Mo2RuN3 in No. 36 by MACE-MPA-0 (machine-learned potential) => heat of formation -0.09 eV atom⁻¹
AuCuO2 in No. 166 by PBEsol => heat of formation -0.07 eV atom⁻¹
MgZnO2 in No. 156 by PBEsol => heat of formation -2.10 eV atom⁻¹
Pt2Sn3 in No. 194 by SevenNet-0 (machine-learned potential) => heat of formation -0.53 eV atom⁻¹
GdPd2Cd4 in No. 136 by PBE+U => heat of formation -0.40 eV atom⁻¹
calcium ruthenium trioxide (CaRuO3) in No. 74 by PBE (remark: doubtful: it includes the strain energy of another functional's geometry) => heat of formation -1.89 eV atom⁻¹
InGaN2 in P3m1 by SevenNet-l3i5 (machine-learned potential) => heat of formation -0.16 eV atom⁻¹
WCo2 in No. 227 by r2SCAN (remark: doubtful) => heat of formation 0.08 eV atom⁻¹
La2CoCuSb4 in No. 115 by PBE (remark: doubtful: it includes the strain energy of another functional's geometry) => heat of formation -0.63 eV atom⁻¹
AgTi2MnF10 in No. 70 by PBE+U => heat of formation -3.23 eV atom⁻¹
TiTa in No. 166 by r2SCAN (remark: doubtful: it includes the strain energy of another functional's geometry) => heat of formation 0.14 eV atom⁻¹
Cr3Au4Cu6 in No. 194 by PBE => heat of formation 0.11 eV atom⁻¹
rhombohedral barium metatitanate by LDA => heat of formation -3.52 eV atom⁻¹ [expt.: BaTiO3 (P4mm): formation enthalpy = -1660 kJ/mol (298 K, Barin's thermochemical tables)]
InSe in Pnnm, started as P21/c by MACE-MPA-0 (machine-learned potential) (remark: doubtful: it relaxed to a cell whose proportions differ from the given one's by over 8%) => heat of formation -0.48 eV atom⁻¹ [expt.: InSe (phase not stated): formation enthalpy = -28.2 kcal/mol (298 K, combustion calorimetry)]
rhombohedral lanthanum aluminium oxide in No. 167 by LDA (remark: doubtful: it includes the strain energy of another functional's geometry) => heat of formation -3.66 eV atom⁻¹ [expt.: formation enthalpy = -1801.6 kJ/mol (perovskite, 298 K)]
Ge2BiSb3S8 in Cm by LDA (remark: doubtful: it relaxed to a cell whose proportions differ from the given one's by over 8%) => heat of formation -0.29 eV atom⁻¹